crystal & symmetry & functional & result & experiment \\
\hline
MgCdZnO3 & P3m1 & SevenNet-0 (machine-learned potential) & G_Hill 51.74 GPa; polycrystalline Young's modulus (Hill) 139.9 GPa; elastic stiffness constant C11 237.6 GPa; elastic stiffness constant C12 126.9 GPa; elastic stiffness constant C13 107.7 GPa; elastic stiffness constant C33 259.2 GPa & - \\
Na3PSe4 & P-421c & PET-OMAD-S (machine-learned potential) & G_Hill 10.47 GPa; polycrystalline Young's modulus (Hill) 27.22 GPa; elastic stiffness constant C11 39.28 GPa; elastic stiffness constant C12 13.73 GPa; elastic stiffness constant C13 14.88 GPa; elastic stiffness constant C33 38.41 GPa & - \\
CaHfIrZn & F-43m & PET-MAD-S 1.6 (machine-learned potential) & G_Hill 26.15 GPa; polycrystalline Young's modulus (Hill) 72.44 GPa; elastic stiffness constant C11 155.8 GPa; elastic stiffness constant C12 80.05 GPa; elastic stiffness constant C44 20.33 GPa; νH 0.385 & - \\
Sn2CdZnO4 & P4/mmm & MACE-MPA-0 (machine-learned potential) & G_Hill 18.87 GPa; polycrystalline Young's modulus (Hill) 53.35 GPa; elastic stiffness constant C11 133.3 GPa; elastic stiffness constant C12 84.05 GPa; elastic stiffness constant C13 89.05 GPa; elastic stiffness constant C33 133.4 GPa & - \\
PtNi6 & C2/m & MACE-MPA-0 (machine-learned potential) & G_Hill 89.75 GPa; polycrystalline Young's modulus (Hill) 236.6 GPa & - \\
zinc-blende GaSb & F-43m & PET-OMAD-S (machine-learned potential) & G_Hill 26.04 GPa; polycrystalline Young's modulus (Hill) 66.15 GPa; elastic stiffness constant C11 70.71 GPa; elastic stiffness constant C12 36.60 GPa; elastic stiffness constant C44 34.58 GPa; νH 0.270 & shear modulus = 34.2 GPa (isotropic average of measured elastic constants), Young's modulus = 76 GPa (cubic, 298 K), C11 = 88.5 GPa (ZnS type, single crystal, adiabatic), C12 = 40.4 GPa (single crystal, 298 K, adiabatic), C44 = 43.24 GPa (single crystal, 293 K, ultrasonic), Poisson's ratio = 0.3 (sphalerite) \\
ScBiGa2O6 & R3 & MACE-MPA-0 (machine-learned potential) & G_Hill 56.97 GPa; polycrystalline Young's modulus (Hill) 149.5 GPa; elastic stiffness constant C11 247.9 GPa; elastic stiffness constant C12 128.5 GPa; elastic stiffness constant C13 72.12 GPa; elastic stiffness constant C33 183.9 GPa & - \\
wurtzite AlAs & P6_3mc & PET-OMat-S (machine-learned potential) & G_Hill 40.38 GPa; polycrystalline Young's modulus (Hill) 100.9 GPa; elastic stiffness constant C11 126.2 GPa; elastic stiffness constant C12 45.26 GPa; elastic stiffness constant C13 30.14 GPa; elastic stiffness constant C33 139.3 GPa & AlAs (F-43m): shear modulus = 42.4 GPa, Young's modulus = 116 GPa \\
Y3TlZnAs4 & P-43m & PET-OMat-S (machine-learned potential) & G_Hill 5.99 GPa; polycrystalline Young's modulus (Hill) 17.03 GPa; elastic stiffness constant C11 52.21 GPa; elastic stiffness constant C12 28.83 GPa; elastic stiffness constant C44 3.69 GPa; highest zone-center phonon frequency of the computed cell 202.0 cm-1 & - \\
In3AlS6 & R3 & PET-OMat-S+D3(BJ) (machine-learned potential) & G_Hill 28.51 GPa; polycrystalline Young's modulus (Hill) 76.62 GPa; elastic stiffness constant C11 134.2 GPa; elastic stiffness constant C12 72.20 GPa; elastic stiffness constant C13 52.55 GPa; elastic stiffness constant C33 117.7 GPa & - \\
InGaAl4N6 & R3 & PET-OMAD-S+D3(BJ) (machine-learned potential) & G_Hill 94.81 GPa; polycrystalline Young's modulus (Hill) 243.6 GPa; elastic stiffness constant C11 330.7 GPa; elastic stiffness constant C12 135.7 GPa; elastic stiffness constant C13 108.8 GPa; elastic stiffness constant C33 329.2 GPa & - \\
Cd3Hg3S2Se4 & P3m1 & DFT-PBEsol & G_Hill 14.51 GPa; polycrystalline Young's modulus (Hill) 39.96 GPa; elastic stiffness constant C11 74.21 GPa; elastic stiffness constant C12 47.07 GPa; elastic stiffness constant C13 39.38 GPa & - \\
Na4PdPtAs4 & C2/m & PET-OMat-S (machine-learned potential) & G_Hill 12.31 GPa; polycrystalline Young's modulus (Hill) 32.32 GPa; highest zone-center phonon frequency of the computed cell 265.9 cm-1; mixing enthalpy with respect to Cmcm Na2PdAs2 and Cmcm Na2PtAs2 0.178 meV per atom; νH 0.313; polycrystalline longitudinal sound velocity 3.003 km/s & - \\
Y4Ga3AlN8 & Pm & PET-MAD-S 1.6+D3(BJ) (machine-learned potential) & G_Hill 33.11 GPa; polycrystalline Young's modulus (Hill) 90.83 GPa; highest zone-center phonon frequency of the computed cell 754.2 cm-1; νH 0.372; polycrystalline longitudinal sound velocity 5.714 km/s; speed of sound (shear waves, polycrystal) 2.581 km/s & - \\
In3GaP4 & Pm & DFT-PBEsol & G_Hill 35.30 GPa; polycrystalline Young's modulus (Hill) 90.66 GPa; νH 0.284; Vickers hardness predicted by an empirical model 5.330 GPa; polycrystalline longitudinal sound velocity 5.014 km/s; speed of sound (shear waves, polycrystal) 2.753 km/s & - \\
Cd3HgTeS3 & Cm & Stillinger-Weber (force field) & G_Hill 29.96 GPa; polycrystalline Young's modulus (Hill) 76.48 GPa; highest zone-center phonon frequency of the computed cell 361.4 cm-1; mixing enthalpy with respect to Cm Cd3HgTe4 and Cm Cd3HgS4 34.15 meV per atom; νH 0.276; polycrystalline longitudinal sound velocity 4.065 km/s & - \\